orthorhombic yttrium(III) fluoride [Pnma, no. 62] by optB86b-vdW → cell length a 6.365 Å, unit cell dimension b 6.880 Å, cell parameter along the c axis 4.402 Å; vs experiment: a = 6.367, b = 6.858, c = 4.393 Å (orthorhombic beta-YF3 type, 293 K, Pnma setting, X-ray diffraction, on the paper's own axes)
monoclinic germanium monophosphide [C2/m, no. 12], at the r2SCAN+rVV10 geometry by G₀W₀@PBE → theoretical lowest direct bandgap 1.27 eV; vs experiment: band gap = 0.9 eV